Simulation summary

DFT-LDA gives a neutral Sn interstitial in SnMoS4 (P-6m2) (24-atom cell) a calculated HOMO-LUMO gap of 0.000 eV.
PET-OMat-S (machine-learned potential) gives substitutional tantalum on the niobium site in rocksalt niobium(IV) carbide (1 out of 16) a substitutional energy of -0.3 eV.
DFT (PBEsol) gives the (101̄0) surface plane of wurtzite zinc monoxide (P6₃mc) (film thickness 8.4 Å) an E_vac − E_CBM of 4.9 eV. Experimentally, the (10-10) surface of ZnO (P63mc) has an electron affinity of 4.6 eV (single crystal, (10-10) face, sputtered and annealed, extrapolated to time zero after annealing, ARUPS).
DFT (PBE) gives the (110) surface plane of AgCdSb (F4̄3m) (film thickness 9.3 Å) an electronic density of states near the Fermi level (within about 0.2 eV) of 0.291 states/eV per atom.
GLLB-SC gives ordered Si₀.₅Ge₀.₅ (R3m) a calculated minimum direct band gap of 0.801 eV.
PBEsol+D3 gives Na₂MgCl₄ (Pbam) (remark: doubtful: it includes the strain energy of another functional's geometry) a formation energy of -2.1 eV per atom.
PW91 predicts that V2RuCoGe2 (Pmn21) (remark: doubtful: it includes the strain energy of another functional's geometry) has a formation energy of -0.2 eV per atom.
DFT-LDA predicts that the (100) surface plane of potassium aluminium tetrafluoride (I4̄m2) (film thickness 14.6 Å) has an E_vac − E_CBM of 3.3 eV.
PET-MAD-S 1.6 (machine-learned potential) predicts that BaSr3 (Fm-3m) has a volume of 57 Å^3/atom.
HSE06@PBE gives a neutral sulfur monovacancy in BaLi₂GeS₄ (I4̄2m) (32-site supercell) a calculated max. energy gap near E_F of 2.476 eV and a calculated HOMO-LUMO gap of 2.476 eV. When undoped BaLi2GeS4 (I-42m) is measured, the band gap is 3.66 eV (powder).
DFT (PBE) gives a (112̄0) slab of molybdenum mononitride (about 9 Å thick, with titanium in place of the outermost molybdenum) a ⟨d_NN⟩ of 2.101 Å, a distance between the outermost atomic planes of 6.916 Å and a distance from a substituted site to the nearest host atom in the film of 2.015 Å.
MACE-MPA-0 (machine-learned potential) gives a neutral arsenic monovacancy (site 2 of 3) in In₃Ga₃PAs₅ (Pmm2) (24-atom cell, chemical potentials of the pure elements) a ΔE_f of 2.2 eV.